Nb2Mo2Co3 (P3m1) | DFT (PBEsol) (remark: doubtful) | electronic density of states near the Fermi level (within about 0.4 eV) 1.024 states/eV per atom | alloy formation enthalpy from the P6/mmm parent compounds Mo<sub>4</sub>Co<sub>3</sub> and Nb<sub>4</sub>Co<sub>3</sub> -19.33 meV per atom
(100)-oriented RuRhNi<sub>2</sub> surface (I-4m2), 5.4 Å thick | PET-OMat-S (machine-learned potential) | surface energy per unit area 2.54 J/m²
K<sub>2</sub>Na<sub>3</sub>AuO<sub>4</sub> (C2/m), neutral Va<sub>Na</sub> center (site 1 of 2), simulation box of 30 atoms | r2SCAN+D3(BJ)-ATM | total spin moment per cell 1 Bohr magnetons | largest atomic spin magnetic moment 0.146 Bohr magnetons
CdHg<sub>4</sub>Te<sub>5</sub> (Cm) | r2SCAN meta-GGA | calculated energy gap between occupied and unoccupied states 0.000 eV
(0001)-oriented Rh<sub>2</sub>Pd<sub>3</sub> surface (R-3m), 11.1 Å thick | mBEEF | work function Φ 5.21 eV
(11-20)-oriented V<sub>4</sub>InC<sub>2</sub>Sb surface (P-6m2), 7.7 Å thick | HISS | calculated electronic band gap 0.00 eV
Ba2AuIn4Ge3 (P-4m2) | DFT-LDA (remark: doubtful: it includes the strain energy of another functional's geometry) | heat of formation -0.41 eV per atom
Rb<sub>2</sub>K<sub>2</sub>RhO<sub>4</sub> (C2/m) | SOGGA11 | largest atomic spin magnetic moment 1.549 Bohr magnetons
HBiSe<sub>2</sub>O<sub>6</sub>, neutral Va<sub>Se</sub> center (site 1 of 2) in a sheet, simulation box of 30 atoms | r2SCAN+D3(BJ) (remark: doubtful) | conduction band minimum below the vacuum level 4.35 eV
(001)-oriented Rh<sub>2</sub>MoO<sub>6</sub> surface (P4<sub>2</sub>/mnm), 18.0 Å thick | DFT (PBEsol) | work function Φ 4.40 eV
La<sub>6</sub>GeTe<sub>5</sub> (C2/m) | MACE-MPA-0 (machine-learned potential) | cell volume per atom 33.6 Å³ per atom
Sc4Ni3PtPd4Zn2Cd2 (Fmm2) | SG4 | electronic density of states near the Fermi level (within about 0.4 eV) 0.543 states/eV per atom
InTeS<sub>2</sub> (R-3m) | r2SCAN-L | electronic density of states near the Fermi level (within about 0.2 eV) 0.354 states/eV per atom | Fermi velocity averaged over the Fermi surface 5.149 10⁵ m/s
MnNiSTe (R3m), neutral Va<sub>Te</sub> center, simulation box of 28 atoms | r2SCAN+rVV10 (remark: doubtful) | largest atomic spin magnetic moment 4.106 Bohr magnetons
(100)-oriented barite-type BaCrO<sub>4</sub> surface, 4.5 Å thick | DFT (PBEsol) | calculated smallest valence-to-conduction band gap at the same k-point 2.953 eV; vs lab value: bulk BaCrO4 (Pnma): optical gap = 2.63 eV (at an unstated temperature)
MgScCu2 (Fm-3m) | WC | electronic density of states near the Fermi level (within about 0.4 eV) 0.643 states/eV per atom
ZrW<sub>2</sub>O<sub>8</sub> (C2/m) | rev-vdW-DF2 | cell volume per atom 16.3 Å³ per atom; vs lab value: ZrW2O8 (P213): volume = 17.44 Å³/atom (diffraction)
Ga4N2PAs (Cm), neutral N-on-P antisite, 32-atom cell, from the pure elements | PET-MAD-S 1.6 (machine-learned potential) | energy of formation -0.07 eV
CaAuBi (R-3m), neutral Au<sub>Bi</sub> center, 24 atoms per supercell, pure elements as reference | PBEsol+D3(BJ) (remark: doubtful: it includes the strain energy of another functional's geometry) | energy of formation 1.01 eV
kotulskite (PdTe), Mg<sub>Pd</sub> center, 1 out of 16 | r2SCAN+SOC | electronic density of states near the Fermi level (within about 0.4 eV) 0.504 states/eV per atom
MgLa<sub>2</sub>Au<sub>3</sub>Ga<sub>4</sub> (P-4m2), neutral Va<sub>Ga</sub> center (site 2 of 3), simulation box of 30 atoms | r2SCAN meta-GGA | mean outward displacement of first-shell atoms from the defect site -0.056 angstrom | maximum atomic displacement in the host lattice 0.120 angstrom
B8 MgTe, Bi<sub>Mg</sub> center, 1 out of 24 | HSE06 hybrid DFT | calculated largest energy gap near the Fermi level 1.690 eV | calculated energy gap between occupied and unoccupied states 0.000 eV; vs lab value: undoped MgTe (phase not stated): band gap = 3.6 eV
(10-10)-oriented PtCu<sub>2</sub> surface (P-3m1), 11.6 Å thick | r2SCAN meta-GGA | ⟨d<sub>NN</sub>⟩ 2.524 angstrom | distance between the top and bottom atomic planes of the slab 10.80 angstrom | minimum nearest-neighbour distance 2.436 angstrom
H<sub>2</sub>CoO<sub>2</sub> (P-3m1), isolated sheet, 3 monolayers | r2SCAN meta-GGA | work function Φ 1.81 eV
(10-10)-oriented Mg<sub>3</sub>RhCu<sub>2</sub>In<sub>3</sub> surface (P-62m), 6.6 Å thick | HSE06 hybrid DFT (remark: doubtful) | work function Φ 4.11 eV
Ta<sub>2</sub>Mo<sub>3</sub> (I4/mmm), neutral Va<sub>Mo</sub> center (14-fold site), simulation box of 25 atoms | DFT (PBEsol) | electronic density of states near the Fermi level (within about 0.4 eV) 0.707 states/eV per atom
Au<sub>13</sub>Cu<sub>3</sub> (Amm2), Hg<sub>Au</sub> center (site 4 of 7), 1 out of 26 | DFT (PBEsol) | electronic density of states near the Fermi level (within about 0.4 eV) 0.282 states/eV per atom
Al2Si2O7, (010) film, about 12 Å thick (on the ordered crystal's own axes) | r2SCAN meta-GGA | calculated smallest valence-to-conduction band gap at the same k-point 5.644 eV
(110)-oriented Zr<sub>2</sub>TiNb<sub>2</sub>N<sub>5</sub> surface (I4mm), 8.8 Å thick | r2SCAN meta-GGA | work function Φ 2.59 eV
CaAg<sub>2</sub>AlS<sub>4</sub> (I-42m), neutral Va<sub>Ag</sub> center, 32 atoms per supercell, pure elements as reference | DFT (PBEsol) | energy of formation 0.56 eV
BaMg2Au, (001) film, about 13 Å thick (on the ordered crystal's own axes), with Cd for the outermost Mg | rev-vdW-DF2 | work function Φ 3.64 eV
MnGa3 (P42/mnm), (100) surface, 12.3 Å film | DFT (PBEsol) | calculated electronic band gap 0.00 eV